## tetragonal PbCuPF (P4/mmm, tetragonal)
WC results
V/N: 18.4 Å^3/atom

## orthorhombic Nb₇MoN₈ (Pmm2, orthorhombic), +1.6% biaxial strain parallel to (010)
r2SCAN results
V/N: 10.8 Å^3/atom

## rhombohedral InGaZnO₄ (R3m, rhombohedral), ε_[11̄00] = -1.5%, uniaxial
PBE results
V/N: 12.1 Å^3/atom

## hexagonal ZrC (P6₃/mmc, hexagonal), initially P63/mmc
PBE results
V/N: 13.0 Å^3/atom
measured: ZrC (Fm-3m): volume 12.98 Å³/atom (298 K, diffraction)

## orthorhombic GaB₂P₃ (Cmc2₁, orthorhombic), -1.2% biaxial strain parallel to (100)
PBEsol results
V/N: 13.9 Å^3/atom

## tetragonal LuSiGeNbO₈ (I4̄m2, tetragonal), under 4 GPa
rVV10 results
V/N: 11.4 Å^3/atom

## CuAu-type InGaAs₂, under 6 GPa
LDA results
V/N: 22.9 Å^3/atom

## cubic Ag₃Sn (Pm3̄m, cubic)
PBEsol results
V/N: 18.2 Å^3/atom
measured: Ag3Sn (Pmmn): volume 18.49 Å³/atom (diffraction)

## tetragonal YInN₂ (P4/mmm, tetragonal), ε_[110] = +1%, uniaxial
PBE results
V/N: 14.0 Å^3/atom

## tetragonal PbTiO₃, ε_[001] = +1.5%, uniaxial
PBEsol results
V/N: 12.8 Å^3/atom
measured: unstrained PbTiO3 (P4mm): volume 12.67 Å³/atom (158 K, diffraction)

## monoclinic HfZrSiPd (Pm, monoclinic)
rev-vdW-DF2 results
V/N: 18.3 Å^3/atom

## orthorhombic WGeSi (Cmcm, orthorhombic)
r2SCAN results
V/N: 14.3 Å^3/atom

## RuNiAl2 (P4/mmm), +2% biaxial strain in the (110) plane
PET-MAD-S 1.6 (machine-learned potential) results
V/N: 13.0 Å^3/atom

## trigonal Ge₂As₂O₅ (P3̄m1, trigonal)
LDA results
V/N: 12.6 Å^3/atom

## RuBiFe2O6 (R3), at 3 GPa
PBE results
V/N: 11.6 Å^3/atom

## hexagonal ScZnGe (P6̄2m, hexagonal)
LDA results
V/N: 16.4 Å^3/atom

## monoclinic GeSi₃O₈ (C2, monoclinic)
rigid-ion Morse (force field) results
V/N: 14.5 Å^3/atom

## CsCl-type MgAg
SevenNet-0 (machine-learned potential) results
V/N: 18.6 Å^3/atom
measured: volume 18.16 Å³/atom (diffraction)

## orthorhombic MgZnSiO₄ (Imma, orthorhombic), ε_[001] = +2.4%, uniaxial
rigid-ion Morse (force field) results
V/N: 9.6 Å^3/atom

## rhombohedral FePSe₃ (R3̄, rhombohedral), -2.4% biaxial strain parallel to (0001)
PBE+D3(BJ) results
remark: doubtful
V/N: 18.5 Å^3/atom
measured: unstrained FePSe3 (R3): volume 22.43 Å³/atom (diffraction)

## MoO₃-II (P2₁/m, monoclinic)
rVV10 results
V/N: 12.9 Å^3/atom
measured: MoO3 (Pnma): volume 12.68 Å³/atom (293 K, diffraction)

## InGaS2 (P-6m2)
r2SCAN+D3(BJ) results
V/N: 23.9 Å^3/atom

## monoclinic BiSb₃Se₂Te₄ (Cm, monoclinic), +1.6% biaxial strain parallel to (001)
MACE-MPA-0 (machine-learned potential) results
V/N: 34.3 Å^3/atom

## trigonal PbIrPAs (P3m1, trigonal), -1% biaxial strain parallel to (0001)
PBEsol results
V/N: 23.6 Å^3/atom